{"formula": "BiSe", "sg": "Fm-3m", "xc": "PET-OMat-S (machine-learned potential)", "bulk modulus [GPa]": 74}
{"formula": "Al1 In1 Se3", "sg": "R32, no. 155", "xc": "PBE", "bulk modulus [GPa]": 64}
{"formula": "C1 Hf1 N1 Zr1", "sg": "P4/mmm, no. 123", "xc": "PBE", "bulk modulus [GPa]": 253}
{"formula": "As4 Ga3 In2 P1", "sg": "R3m, no. 160", "xc": "PET-MAD-S 1.6+D3(BJ) (machine-learned potential)", "bulk modulus [GPa]": 63}
{"formula": "Ga4TeSeS2", "sg": "Pm", "xc": "PET-OMat-S (machine-learned potential)", "bulk modulus [GPa]": 31}
{"formula": "Al1 Ba2 O6 Sb1", "sg": "P4/mmm, no. 123", "xc": "MACE-MPA-0 (machine-learned potential)", "bulk modulus [GPa]": 133}
{"formula": "K1 Ru2 S6", "sg": "Fd-3m, no. 227", "xc": "MACE-MPA-0 (machine-learned potential)", "bulk modulus [GPa]": 44}
{"formula": "anatase hafnium oxide", "xc": "MACE-MPA-0 (machine-learned potential)", "bulk modulus [GPa]": 165, "experimental value": "HfO2 (PbCl2 type, Pnma): bulk modulus = 340 GPa"}
{"formula": "C2 Mo1 Zr1", "sg": "P4/mmm, no. 123", "case": "on the lattice of TaMoC2", "xc": "PET-MAD-S 1.6 (machine-learned potential)", "bulk modulus [GPa]": 351}
{"formula": "Fe4 Pt1", "sg": "I4/mmm, no. 139", "xc": "EAM (force field)", "bulk modulus [GPa]": 210}
{"formula": "Co2 Si6 V1", "sg": "P-3m1, no. 164", "xc": "MACE-MPA-0 (machine-learned potential)", "bulk modulus [GPa]": 134}
{"formula": "Al2 Ga1 O6 Sc1", "sg": "R3, no. 146", "xc": "MACE-MPA-0 (machine-learned potential)", "bulk modulus [GPa]": 200}
{"formula": "rock-salt indium nitride", "sg": "Fm-3m, no. 225", "case": "on the lattice of ScN", "xc": "LDA", "bulk modulus [GPa]": 340, "experimental value": "unstrained InN (Fm-3m): bulk modulus = 170 GPa"}
{"formula": "Al1 Ga2 In1 O6", "sg": "Cm, no. 8", "xc": "PBE", "bulk modulus [GPa]": 136}
{"formula": "Al2 Ga1 In1 Sb4", "sg": "P-4m2, no. 115", "xc": "MACE-MPA-0+D3(BJ) (machine-learned potential)", "bulk modulus [GPa]": 55}
{"formula": "B20 CoSi", "sg": "P213", "xc": "LDA", "bulk modulus [GPa]": 247, "experimental value": "bulk modulus = 207 GPa"}
{"formula": "zinc-blende cadmium selenide", "sg": "F-43m, no. 216", "xc": "r2SCAN", "bulk modulus [GPa]": 52, "experimental value": "CdSe (wurtzite, P63mc): bulk modulus = 53 GPa"}
{"formula": "Ni2 Si1 Zn1", "sg": "Fm-3m, no. 225", "case": "on the lattice of Ni2ZnGe", "xc": "r2SCAN", "bulk modulus [GPa]": 149}
{"formula": "Bi1 Cu1 Mn2 Se4", "sg": "Cm, no. 8", "xc": "PET-OMat-S (machine-learned potential)", "bulk modulus [GPa]": 46}
{"formula": "B2 TiZn", "sg": "Pm-3m, no. 221", "xc": "PET-OMat-S (machine-learned potential)", "bulk modulus [GPa]": 111}
{"formula": "chalcopyrite ZnGeAs2", "sg": "I-42d", "xc": "r2SCAN", "bulk modulus [GPa]": 71}
{"formula": "N4 Nb3 Ta1", "sg": "Cmmm, no. 65", "xc": "PET-MAD-S 1.6 (machine-learned potential)", "bulk modulus [GPa]": 250}
{"formula": "B2 RuTi", "xc": "r2SCAN", "bulk modulus [GPa]": 229}
{"formula": "BiSbSe3", "sg": "R3m", "xc": "PET-OMAD-S+D3(BJ) (machine-learned potential)", "bulk modulus [GPa]": 49}